Crystal  Symmetry  Case  Method  Remark  Result  experiment
hexagonal BaZnOSe  P6$_{3}$mc  -  r²SCAN+D3(BJ)  -  hole conductivity effective mass (directional harmonic mean) 0.464 m₀  -
orthorhombic MoRh$_{2}$Zn  Pmmm  -  HSE  without LO-TO splitting  highest phonon wavenumber at q = 0 (without LO–TO splitting) 255 cm⁻¹  -
monoclinic CsGaSe$_{2}$  C2/c  -  HSE  -  computed band gap 3.50 eV  -
hexagonal Fe$_{3}$Ni$_{3}$SbAs$_{2}$  P$\bar{6}$2m  -  r²SCAN+rVV10  not the ground state  net magnetization 0.94 μB per atom  -
tetragonal Sr$_{4}$ZnIn  P4/mmm  -  r²SCAN  -  V/N 39.1 A^3/atom  -
tetragonal BaGa$_{3}$Mg  I4mm  -  PET-OMAD-S (machine-learned potential)  -  G$_{H}$ 9.70 GPa; polycrystalline Young's modulus (Hill) 26.98 GPa; C$_{11}$ 63.41 GPa; C$_{12}$ 20.86 GPa; C$_{13}$ 33.37 GPa; C$_{33}$ 70.29 GPa  -
tetragonal Zr$_{2}$RuZn  P4/mmm  -  HSE  -  E$_{f}$ -0.55 eV atom⁻¹  -
cubic InN (indium(III) nitride)  F$\bar{4}$3m  -  vdW-DF3-opt2  -  V/N 15.9 A^3/atom  InN (P63mc): volume 15.39 Å³/atom (diffraction)
tetragonal SrMgTi$_{2}$N$_{4}$  P4mm  -  HLE17  -  hole conductivity effective mass (directional harmonic mean) 0.521 m₀  -
trigonal In$_{4}$GaAlAs$_{6}$  P3m1  -  optB88-vdW  -  E$_{f}$ -0.29 eV atom⁻¹  -
Sr2SSe  P4/mmm  -  PET-OMat-S+D3(BJ) (machine-learned potential)  -  average lattice thermal conductivity at 300 K 8.989 W/(m·K); 300 K lattice thermal conductivity (LTC) transverse to the c axis 9.303 W/(m·K); c-axis lattice thermal conductivity at 300 K 8.360 W/(m·K); average κ$_{L}$ at 300 K (isotopically pure) 9.191 W/(m·K)  -
rhombohedral LiMoCl$_{6}$  R$\bar{3}$  -  PET-OMat-S (machine-learned potential)  -  E$_{f}$ -1.24 eV atom⁻¹  -
Sb3AlN3P  P3m1  on the lattice of In3AlN3P  DFT-LDA  -  N(E) within ~0.2 eV of E$_{F}$ 0.332 states/eV per atom  -
tetragonal AgInTe$_{2}$ (silver indium ditelluride)  I$\bar{4}$2d  biaxially strained by -1.6% in the (100) plane  GGA-PBEsol  -  softest optical mode frequency at q = 0 (negative if unstable) 28.37 cm⁻¹  -
InAlAsBi  Pmmn  on the lattice of InAlAsSb  HSE  -  computed band gap 0.00 eV  -
B19 MoRh  -  +1.2% [010] uniaxial strain  HISS  -  softest optical mode frequency at q = 0 (negative if unstable) -118.6 cm⁻¹  -